{"formula": "ordered ZnGe0.25Si0.75N2", "sg": "P-4, #81", "case": "(110) in-plane biaxial strain of -0.8%", "xc": "r2SCAN", "average volume per atom [Å³/atom]": 10.4}
{"formula": "BaLa2FeO6", "sg": "R-3, #148", "xc": "PET-OMat-S (machine-learned potential)", "average volume per atom [Å³/atom]": 16.4}
{"formula": "AuAlSe2", "sg": "Pmn2_1, #31", "case": "under uniaxial strain of -1.2% in the [100] direction", "xc": "PBE+D3(BJ)", "average volume per atom [Å³/atom]": 23.3}
{"formula": "TiTaCSi", "sg": "R3m, #160", "case": "at p = 1.5 GPa", "xc": "SevenNet-l3i5 (machine-learned potential)", "average volume per atom [Å³/atom]": 13.2}
{"formula": "ordered Ba0.5Sr0.5O", "sg": "P4/mmm, #123", "case": "at p = 12 GPa", "xc": "PBEsol", "average volume per atom [Å³/atom]": 17.2}
{"formula": "SiTa", "sg": "I-4m2, #119", "xc": "PBE", "average volume per atom [Å³/atom]": 16.9}
{"formula": "double perovskite Cs2CuBiCl6", "xc": "r2SCAN", "average volume per atom [Å³/atom]": 28.9}
{"formula": "HAlO2", "sg": "Pmn21", "case": "at 10 GPa", "xc": "PET-OMAD-S (machine-learned potential)", "remark": "doubtful", "average volume per atom [Å³/atom]": 6.7, "measured": "HAlO2 (Pmn21) at ambient pressure: volume = 7.05 Å³/atom (diffraction)"}
{"formula": "orthorhombic IrSi", "xc": "PBE", "average volume per atom [Å³/atom]": 14.4, "measured": "volume = 13.99 Å³/atom (diffraction)"}
{"formula": "Ir4CdAlB4", "sg": "C2/m, #12", "xc": "PBEsol", "average volume per atom [Å³/atom]": 11.7}
{"formula": "quartz (SiO2)", "sg": "P3_121, #152", "xc": "non-SCC DFTB (tight binding)", "average volume per atom [Å³/atom]": 12.3, "measured": "volume = 12.55 Å³/atom (diffraction)"}
{"formula": "antiperovskite Fe3PdN", "case": "(001) in-plane biaxial strain of +1.2%", "xc": "MACE-MPA-0 (machine-learned potential)", "average volume per atom [Å³/atom]": 11.4}
{"formula": "1T-TiTe2", "sg": "P-3m1", "xc": "rev-vdW-DF2", "average volume per atom [Å³/atom]": 26.5, "measured": "volume = 26.76 Å³/atom (diffraction)"}
{"formula": "ordered In0.5Ga0.5N", "sg": "P-4m2, #115", "xc": "PBEsol", "average volume per atom [Å³/atom]": 13.3}
{"formula": "B2 YCu", "case": "at p = 3 GPa", "xc": "LDA", "average volume per atom [Å³/atom]": 18.7}
{"formula": "Al2NP", "sg": "Ima2, #46", "xc": "r2SCAN+D3(BJ)", "average volume per atom [Å³/atom]": 14.8}
{"formula": "In3GaAl2N6", "sg": "P3m1", "case": "+1.5% uniaxial strain along [1-100]", "xc": "PBEsol", "average volume per atom [Å³/atom]": 13.2}
{"formula": "Ag3Cu4Al5", "sg": "Cmm2, #35", "xc": "EAM (force field)", "average volume per atom [Å³/atom]": 15.8}
{"formula": "ordered Ge0.25Si0.75O2", "sg": "P2/m, #10", "case": "(001) in-plane biaxial strain of +1%", "xc": "PET-OMat-S (machine-learned potential)", "average volume per atom [Å³/atom]": 8.5}
{"formula": "Ni3Pd", "sg": "Fm-3m, #225", "case": "at p = 4 GPa", "xc": "MACE-MPA-0 (machine-learned potential)", "average volume per atom [Å³/atom]": 11.9}
{"formula": "LiCoZr2F11", "sg": "C2/m, #12", "xc": "PBE+U", "average volume per atom [Å³/atom]": 14.0}
{"formula": "ordered Ge0.875Si0.125", "sg": "Amm2, #38", "xc": "PET-OMAD-S (machine-learned potential)", "average volume per atom [Å³/atom]": 22.4}
{"formula": "ordered Hf0.5Zr0.25Ti0.25O2", "sg": "P-42m, #111", "xc": "MACE-MPA-0 (machine-learned potential)", "average volume per atom [Å³/atom]": 11.0}
{"formula": "ZrTa2", "sg": "I4/mmm, #139", "case": "under uniaxial strain of -3% in the [001] direction", "xc": "PBE", "average volume per atom [Å³/atom]": 19.6}
{"formula": "ZrN", "sg": "P6_3/mmc, #194", "case": "(0001) in-plane biaxial strain of +1.6%", "xc": "PET-OMAD-S (machine-learned potential)", "average volume per atom [Å³/atom]": 12.0, "measured": "unstrained ZrN (Fm-3m): volume = 11.99 Å³/atom (diffraction)"}
{"formula": "BiTaSe4", "sg": "P-6m2, #187", "case": "(0001) in-plane biaxial strain of +1.5%", "xc": "PBE+D3(BJ)", "average volume per atom [Å³/atom]": 24.5}
{"formula": "LaAgPbSb", "sg": "P4/nmm, #129", "case": "(110) in-plane biaxial strain of +3%", "xc": "PBE", "average volume per atom [Å³/atom]": 28.6}
{"formula": "Au3Cu3Sn2", "sg": "Amm2, #38", "case": "under uniaxial strain of +4.5% in the [100] direction", "xc": "r2SCAN+D3(BJ)", "average volume per atom [Å³/atom]": 16.7}
{"formula": "InGa4As5", "sg": "R3m", "case": "-1.6% uniaxial strain along [1-100]", "xc": "PBE", "average volume per atom [Å³/atom]": 24.7}
{"formula": "Ti2Cd", "sg": "I4/mmm", "case": "at 1.5 GPa", "xc": "SevenNet-l3i5 (machine-learned potential)", "average volume per atom [Å³/atom]": 18.1, "measured": "Ti2Cd (I4/mmm) at ambient pressure: volume = 18.36 Å³/atom (diffraction)"}
{"formula": "ordered Mg0.2Zn0.8O", "sg": "P6_3mc, #186", "xc": "SevenNet-l3i5 (machine-learned potential)", "average volume per atom [Å³/atom]": 12.4}
{"formula": "Ni6Si2Ge", "sg": "P-6, #174", "xc": "r2SCAN", "average volume per atom [Å³/atom]": 11.1}